Calculated properties

crystal & symmetry & case & experiment & method & volume per atom [A^3/atom] \\
\hline
NaCaCdP & F-43m & - & - & PET-OMAD-S (machine-learned potential) & 22.5 \\
PtS & R3m & - & PtS (P42/mmc): volume = 18.36 Å³/atom (diffraction) & HSE06 & 16.7 \\
calcium orthostannate & Pbam & 12 GPa & Ca2SnO4 (Pbam) at ambient pressure: volume = 13.02 Å³/atom (diffraction) & PET-OMat-S+D3(BJ) (machine-learned potential) & 12.1 \\
HfMo2N2 & Immm & - & - & PET-MAD-S 1.6 (machine-learned potential) & 12.0 \\
Pd4Ag & C2/m & - & - & r2SCAN & 15.4 \\
HfTiGe2 & R-3m & - & - & BEEF-vdW & 18.8 \\
HfFe5 & Cmmm & - & - & HSE06 & 14.2 \\
Ga3AlP3Sb & Amm2 & - & - & r2SCAN & 22.3 \\
Co4FeRu3 & Im-3m & - & - & SCAN+rVV10 & 12.4 \\
Pd4CuAuSn4 & C2/m & - & - & MACE-MPA-0 (machine-learned potential) & 19.7 \\
Ti3Cu4Si2 & P-62m & - & - & PBEsol & 13.3 \\
MgAg2SiSe4 & I-42m & +1.5% uniaxial strain along [001] & - & TM & 24.8 \\
LaOBr & P4/nmm & - & volume = 21.07 Å³/atom (diffraction) & PBEsol & 20.7 \\
B2 CoGa & Pm-3m & - & volume = 11.98 Å³/atom (diffraction) & optB86b-vdW & 11.6 \\
CuAg3Br4Cl4 & C2/m & - & - & rVV10 & 25.9 \\
BaBiBS4 & C2/m & - & volume = 24.76 Å³/atom (293 K, diffraction) & PET-MAD-S 1.6 (machine-learned potential) & 25.7 \\